Simulation summary

K2TaCl6 (space group Fm-3m) by r2SCAN → unit cell dimension a 9.868 Å, density 3.261 g cm⁻³, mean nearest-neighbour distance 2.644 Å [experimental value: a = 9.978 Å (single crystal, 298 K, single-crystal X-ray diffraction); K2TaCl6 (phase not stated): density 3.017 g/cm³]
cubic Laves phase NbCo2 by r2SCAN → unit cell dimension a 6.670 Å, density 9.434 g cm⁻³, mean nearest-neighbour distance 2.494 Å, minimum first-shell distance around Co 2.358 Å, maximum first-shell bond length around cobalt 2.358 Å [experimental value: a = 6.777 Å (MgCu2 type)]